crystal	space group	case	experiment	theory	remark	result
trigonal MnCa2O3	P-3m1, #164	-	-	PBEsol	without LO-TO splitting	highest-frequency Γ mode without LO–TO splitting 501 1/cm
orthorhombic Ca2BaS3	Immm, #71	-	-	PBEsol	-	heat of formation -2.14 eV atom⁻¹
tetragonal ZnHgCd2Se4	P-4m2, #115	-	-	r2SCAN	-	heat of formation -0.64 eV atom⁻¹
RbNaS	F-43m	-	-	PBEsol	-	D_calc 2.487 g/cm³; nearest-neighbor distance averaged over all atoms 3.123 Å; lattice constant a 7.213 Å; Na-site bond length averaged over the 4 nearest neighbours 3.123 Å
pyrite FeS2	Pa-3	-	highest zone-centre phonon = 430 cm⁻¹ (pyrite, cubic, single crystal, 300 K, micro-Raman)	r2SCAN	without LO-TO splitting	highest-frequency Γ mode without LO–TO splitting 448 1/cm
triclinic Si3GeS4Se4	P1, #1	-	-	rVV10	-	volume 25.7 Å^3/atom
tetragonal Al3NAs2	I-4m2, #119	-	-	M06-SX	-	calculated E_g^dir 1.194 eV
tetragonal Ni2ZrP2	I4/mmm, #139	-	-	r2SCAN	-	basal-plane resistivity due to electron-phonon scattering at 300 K 41.98 uOhm cm; c-axis ρ_e-ph at 300 K 41.94 uOhm cm; electron-phonon interaction constant lambda 0.893; electron mean free path at 300 K 5.656 nm
cubic AuCuV6	Pm-3, #200	-	-	HSE06	-	spin polarization P close to the Fermi level 45.44 %; largest on-site spin moment 0.666 Bohr magnetons
TiHfGa6	P4/mmm	on the lattice of ScHfGa6	-	r2SCAN	-	electrical resistivity at 300 K 23.9 uOhm cm
orthorhombic Ir5Mo	Cmmm, #65	under 4 GPa pressure	-	r2SCAN	-	lattice constant a 3.845 Å; b 11.49 Å; cell parameter along the c axis 3.860 Å; D_calc 20.58 g/cm³; nearest-neighbor distance averaged over all atoms 2.681 Å; shortest Ir nearest-neighbour distance 2.666 Å
triclinic PbB2ZrS3O3	P1, #1	-	-	r2SCAN	without LO-TO splitting	highest-frequency Γ mode without LO–TO splitting 1268 1/cm
cubic Au7Pd	Fm-3m, #225	-	-	optB86b-vdW	-	heat of formation -0.04 eV atom⁻¹
hexagonal W3NbCN3	P-6m2, #187	-	-	HSE06	-	electronic DOS in a window of about ±0.2 eV centered on the Fermi energy 0.262 states/eV per atom
trigonal Mo2Ta2S7Se	P3m1, #156	-	-	r²SCAN+D3(BJ)	-	wavenumber of the lowest-lying optical phonon at the Brillouin zone centre (negative if imaginary) 16.07 1/cm
orthorhombic ZnNiRuY2	Imm2, #44	-	-	MACE-MPA-0 (machine-learned potential)	without LO-TO splitting	highest-frequency Γ mode without LO–TO splitting 190 1/cm
tetragonal BeZnSi2Bi4	I-4, #82	-	-	N12	-	incompressibility 44 GPa
orthorhombic TaNiO4	F222, #22	at the lattice parameters of FeTaO4	-	AM05	-	magnetic moment 0.00 μB per atom
orthorhombic YInSc3N5	Imm2, #44	-	-	PBEsol	-	volume 12.1 Å^3/atom
tetragonal AlFeMn2	P4/mmm, #123	at the lattice parameters of Mn2FeGa	-	r2SCAN	doubtful: it relaxed to a cell whose proportions differ from the given one's by over 8%	calculated VBM–CBM gap 0.00 eV
orthorhombic Zn2Cd2MgS5	Imm2, #44	-	-	HSE06	-	volume 22.6 Å^3/atom
tetragonal GaZnLa	P4/nmm, #129	-	-	revTPSS	-	volume 22.4 Å^3/atom
orthorhombic OsTi3	Immm, #71	-	-	r2SCAN	-	wavenumber of the lowest-lying optical phonon at the Brillouin zone centre (negative if imaginary) 152.9 1/cm
VCoSi	F-43m	+1.6% biaxial strain in the (001) plane	-	r2SCAN	without LO-TO splitting	highest-frequency Γ mode without LO–TO splitting 375 1/cm